Computed values

## GaAlN2 in No. 31, (1 0 0) surface plane, film thickness 6.3 Å
PET-OMAD-S+D3(BJ) (machine-learned potential) results
surface energy: 2.5 J/m²

## Pt2GeSi in No. 11
PET-OMAD-S (machine-learned potential) results
volume: 16 Å³ per atom

## RuCuGa4 in No. 47, Pt replacing Ru, 1/4 substitution
LDA results
density of states within about 0.4 eV of the Fermi level: 0.346 states/eV per atom

## MoAlB in No. 15, Pb replacing Al, 1/10 substitution
vdW-DF-C09 results
density of states within about 0.4 eV of the Fermi level: 0.258 states/eV per atom

## cadmium dichloride in No. 115, sheet, N = 5 layers
PBE0@PBE results
electron affinity: 4.0 eV

## InGaAl2N4 in Pm
GGA-PBE results
lattice constant a: 5.304 Å
lattice constant b: 3.247 Å
lattice constant c: 5.661 Å

## rock-salt silver monochloride, neutral vacancy on the Ag sublattice, 32-atom supercell
LDA results
calculated widest gap near the Fermi level: 0.680 eV
calculated gap between filled and empty levels: 0.000 eV
experimental value: undoped AgCl (Fm-3m): band gap = 3.25 eV

## SiGe in No. 8
GGA-PBEsol results
lattice constant a: 13.03 Å
lattice constant b: 3.931 Å
lattice constant c: 9.623 Å

## TaNb2C3 in No. 164, W replacing Nb, 1/8 substitution
PET-OMat-S (machine-learned potential) results
substitution energy: 1.5 eV

## CdZn2Te3 in No. 156, neutral vacancy on the Zn sublattice (site 2 of 2), pure-element reservoirs, 24-atom supercell
MACE-MPA-0 (machine-learned potential) results
formation energy: 1.6 eV

## GaAl2P3 in No. 44, (0 1 0) surface plane, film thickness 5.8 Å
GGA-PBEsol results
mean distance to the nearest neighbour: 2.343 Å
distance between the film's outermost nuclei: 4.263 Å
shortest distance between two atoms: 2.325 Å

## Ru2NiSi6 in No. 71, (1 0 0) surface plane, film thickness 5.8 Å
SevenNet-l3i5 (machine-learned potential) results
surface energy: 1.5 J/m²

## Sr2RuNbO6 in No. 87
GGA-PBEsol results
lattice constant a: 5.572 Å
lattice constant c: 7.945 Å
density: 6.262 g/cm³
mean distance to the nearest neighbour: 2.109 Å
shortest distance between two atoms: 1.975 Å

## Ti3Mo3C4Si2 in No. 156
GGA-PBEsol results
density of states within about 0.4 eV of the Fermi level: 0.490 states/eV per atom

## tin(IV) oxide in No. 154, (0001) surface plane, film thickness 10.4 Å
SCAN results
ionization potential: 7.7 eV
experimental value: SnO2 (P42/mnm): ionisation energy = 8.6 eV

## In2Ga9GeAs12 in No. 156, pair arrangement: intermediate
revPBE+D3(BJ) results
remark: doubtful
net spin moment of the cell: 0.089 μB

## Cd3S2Se in No. 164, (11-20) surface plane, film thickness 7.7 Å
PET-OMAD-S (machine-learned potential) results
surface energy: 0.6 J/m²

## Ti3Co3Ge2Si in No. 174
MACE-MPA-0 (machine-learned potential) results
shear modulus (Hill average): 71.85 GPa
Young's modulus (Hill average): 190.3 GPa
elastic constant C11: 252.0 GPa
elastic constant C12: 123.5 GPa
elastic constant C13: 157.3 GPa
elastic constant C33: 249.4 GPa

## InAlO3 in No. 160
MACE-MPA-0 (machine-learned potential) results
bulk modulus: 178 GPa

## germanium(IV) selenide, (110) film, thickness t ≈ 7 Å
GGA-PBEsol results
work function: 4.8 eV

## Au4Al5Ga3 in No. 215
r²SCAN results
volume: 18 Å³ per atom

## calcium pernitride in No. 139, (1 0 0) surface plane, film thickness 5.4 Å
GGA-PBE results
mean distance to the nearest neighbour: 1.629 Å
distance between the film's outermost nuclei: 3.869 Å
shortest distance between two atoms: 1.194 Å

## YBiI6 in No. 146
GLLB-SC results
mean electron effective mass: 1.88 electron masses

## CuAu-I AlGaAs2
PW91 results
volume: 24 Å³ per atom

## nickeline (NiAs) in P63/mmc, (11-20) surface, 5.5 Å film
vdW-DF-cx results
remark: doubtful: it includes the strain energy of another functional's geometry
surface energy: 1.4 J/m²

## Cd2SnO4 in Pbam
PBE+D3(BJ) results
remark: doubtful: it includes the strain energy of another functional's geometry
formation energy: -1.4 eV per atom

## In2S3 in R-3c, (10-11) surface, 5.5 Å film
GGA-PBE results
electron affinity: 4.7 eV

## InGaAl2Se6 in No. 146
LDA results
formation energy: -0.6 eV per atom

## Ga2AlP3 in No. 44, (0 1 0) surface plane, film thickness 17.5 Å
PBE0@PBE results
ionization potential: 6.3 eV

## TaNbN2 in No. 174, W replacing Ta (3-fold site), 16.7% W doping
AM05 results
density of states within about 0.4 eV of the Fermi level: 0.198 states/eV per atom

## beta-zirconium nitride bromide, sheet, N = 3 layers
PET-OMat-S+D3(BJ) (machine-learned potential) results
cleavage energy: 0.3 J/m²

## Ca2ZnN2 in I4/mmm, neutral Zn-on-Ca antisite, 25-atom cell
HSE06@PBE results
calculated widest gap near the Fermi level: 1.625 eV
calculated gap between filled and empty levels: 1.625 eV
experimental value: undoped Ca2ZnN2 (crystalline Ca2ZnN2, I4/mmm): band gap = 1.6 eV (powder)